DFT results

| Formula | Symmetry | Case | Method | Volume [Å^3/atom] | observed |
|---|---|---|---|---|---|
| Li3PO4 | Pnma | - | r2SCAN | 9.8 | volume 9.93 Å³/atom (diffraction) |
| Sr3SnTe4 (strontium tin telluride) | Pmm2 | uniaxially strained by +2% along [001] | PBEsol | 35.5 | - |
| Y4N2STe2 | C2/m | uniaxially strained by +1.6% along [001] | PET-MAD-S 1.6 (machine-learned potential) | 24.4 | - |
| Au3AgIn3Sb2 | C2221 | - | HSE06 | 24.1 | - |
| Pt-Pd-Pb compound PtPdPb4 | P4/mmm | - | PBEsol | 24.9 | - |
| Co-Pt compound CoPt7 | Fm-3m | (001)-layered antiferromagnetic order | PBEsol | 14.6 | - |
| CsCdSb (cesium cadmium antimonide) | P63mc | - | PBEsol+D3(BJ) | 40.9 | - |
| Cu3Si (copper silicide) | Fm-3m | - | r2SCAN+rVV10 | 11.6 | - |